RbGe (P-43n): theory against experiment

Volume. Calculations give 35.16 Å³/atom with r²SCAN+rVV10 and 36.29 Å³/atom with r2SCAN meta-GGA. In the lab it is 35.92 Å³/atom (296 K, diffraction).

Density. Calculations give 3.73 g/cm³ with r²SCAN+rVV10 and 3.61 g/cm³ with r2SCAN meta-GGA. In the lab it is 3.63 g/cm³ (cubic) and 3.66 g/cm³ (cubic, X-ray density).